First-principles data

tetragonal Li2YAlO4 (lithium yttrium aluminum oxide) (I-42m) | HSE03 | theoretical direct band gap: 6.839 eV
orthorhombic BaZn2P2 (barium zinc phosphide) (Fmmm) | MACE-MPA-0 (machine-learned potential) (remark: doubtful: it relaxed to a cell whose proportions differ from the given one's by over 8%) | mean atomic volume: 20.9 Å3/atom [experiment: BaZn2P2 (I4/mmm): volume = 21.37 Å³/atom (diffraction)]
VWS2Te2 (P3m1) | rVV10 (remark: without LO-TO splitting) | highest phonon wavenumber at q = 0 (without LO–TO splitting): 369 1/cm
Mn4S3Se (Cm), on the lattice of Cd4S3Se | DFT (PBEsol) | maximum local spin moment: 4.475 μB